{"compound": "Mg2ZnS3", "space_group": "P-3m1", "system": "on the lattice of Mg2ZnSe3", "method": "AM05", "calculated energy gap [eV]": 1.5}
{"compound": "fcc Ag", "system": "+1% uniaxial strain along [110]", "method": "DFT-LDA", "cell volume per atom [A^3/atom]": 16, "experiment": "unstrained Ag (Fm-3m): volume 16.87 Å³/atom (diffraction)"}
{"compound": "BSeCl", "space_group": "Amm2", "system": "+1% uniaxial strain along [010]", "method": "HISS", "calculated energy gap [eV]": 3.4}
{"compound": "In₃As₂", "space_group": "R3̄m", "method": "PET-OMat-S (machine-learned potential)", "cell volume per atom [A^3/atom]": 25}
{"compound": "LaPdSb", "space_group": "F-43m", "method": "vdW-DF-cx+U", "calculated energy gap [eV]": 0.4}
{"compound": "K₂HfCl₂Br₄", "space_group": "C2/m", "method": "DFT (PBEsol)", "remark": "doubtful", "orientationally averaged effective hole mass (harmonic average) [m0]": 1.448}
{"compound": "Nb₃W₂Mo", "space_group": "P2/m", "method": "HSE06 hybrid DFT", "remark": "without LO-TO splitting", "highest-frequency Γ mode without LO–TO splitting [cm^-1]": 246}
{"compound": "In₂C₃N₆", "space_group": "R32", "method": "r2SCAN meta-GGA", "mass density [g/cm³]": 3.669, "average nearest-neighbor distance ⟨dNN⟩ [Å]": 1.403, "unit-cell edge length a [Å]": 6.107, "unit-cell parameter c [Å]": 14.70, "average distance between In and its 6 nearest neighbours [Å]": 2.254}